First-principles data

compound	space group	system	functional	remark	result	experimental value
ErGa2Pd	Cmcm	(0 4 1) facet	r2SCAN	-	specific surface energy 1.4 J/m^2	-
9M-barium iridate	-	element: Ir	r2SCAN, calibrated	-	¹⁹³Ir Mössbauer isomer shift δ -1.06 mm/s	-
trirutile-type magnesium bismuthate	-	spin polarisation off	r2SCAN	-	V/N 13 A^3/atom	-
ordered Mg0.25Zn0.75O	Cm	-	r2SCAN	-	ion-clamped dielectric constant (r²SCAN) 3.82	-
CeCo9Si4	I4/mcm	-	r2SCAN	the magnetic order is undecided	magnetization M 0.8 Bohr magnetons per atom	-
CoGd2Si2	C2/m	-	r2SCAN	-	particle elongation (Gibbs–Wulff construction) 1.21; flatness of the minimum-surface-energy crystal shape 1.22; fraction of the Wulff shape covered by the predominant {hkl} family 28 %; average surface energy of the equilibrium crystal shape 1.268 J/m^2; formation energy of a 5 nm nanoparticle -0.517 eV per atom; sphericity of the equilibrium crystal shape 0.91	-
MgZn3Sb3	R-3	-	r2SCAN+rVV10	-	K_0 44 GPa	-
BaMg2S3	C2/m	(1 0 0) facet	band alignment in G0W0 (on r2SCAN's bands)	-	E_vac − E_VBM (G0W0, lowest-energy surface) 5.77 eV; EA (G0W0) 2.15 eV	-
MgCd2ZnO4	Imma	-	r2SCAN+rVV10	-	V/N 11 A^3/atom	-
SrPt3Cu2	P6/mmm	-	PBEsol	-	V/N 17 A^3/atom	-
ordered GeSe0.25S0.75	P-1	-	r2SCAN+rVV10	-	mass density 4.44 g cm⁻³; signed distance to the hull of all other phases (positive above) 27 meV atom⁻¹; atomization energy per atom 3.78 eV per atom	-
AgTb2Zn	P4/mmm	-	r2SCAN+rVV10	-	K_0 71 GPa	-
AuCsNa2S2	Pnnm	La replacing Na (La_Na)	the study of a defect in HSE06 (with r2SCAN+rVV10's lattice and size correction)	-	E_C − E_D (HSE06) 1.07 eV; HSE06 defect acceptor level above the VBM 3.04 eV; distance of the deepest charge transition level from the closer band edge, calculated with HSE06 1.31 eV	-
BaYCuTe3	Cmcm	-	HSE06 with spin-orbit coupling where it matters, averaged at 300 K, over all directions	-	direction-averaged hole mass from HSE06 0.38 m₀	-
BGSe (BaGa4Se7)	Pc	-	r2SCAN	-	mass density 4.98 g cm⁻³; signed distance to the hull of all other phases (positive above) 6 meV atom⁻¹; atomization energy per atom 3.63 eV per atom	-
Cu4Sn2Sr	I4/mcm	(1 1 0) facet	r2SCAN	-	specific surface energy 0.9 J/m^2	-
GdSb2Th	R-3m	-	r2SCAN+rVV10	-	formation enthalpy -1.2 eV per atom	-
MnNbO6Ta	P21212	-	HSE06	-	magnetization M 0.0 Bohr magnetons per atom	-
AlNaSe2	I4/mcm	-	r2SCAN+rVV10	-	V/N 23 A^3/atom	AlNaSe2 (C2/c): volume 24.88 Å³/atom (diffraction)
In2NiSn4Y2	Cmmm	-	r2SCAN+rVV10	-	formation enthalpy -0.5 eV per atom	-
La2Sn2O7	Fd-3m	-	an optimally tuned hybrid (PBE-based)	-	tuned fraction of short-range exact exchange 24.2 %; position variance ⟨r²⟩ − ⟨r⟩² of the tuning Wannier function 1.19 Å²	-
Ni3SeTe	R3	-	r2SCAN+rVV10	-	V/N 16 A^3/atom	-
Cs2Se3Sn	C2/m	(1 1 -1) facet	r2SCAN+rVV10	about 0.8 eV more on a face of like energy	electron affinity χ from a semilocal functional 2.40 eV; ionization potential (semilocal DFT) 4.70 eV	-
AsCrLaO	P4/nmm	-	r2SCAN	-	magnetization M 0.0 Bohr magnetons per atom	-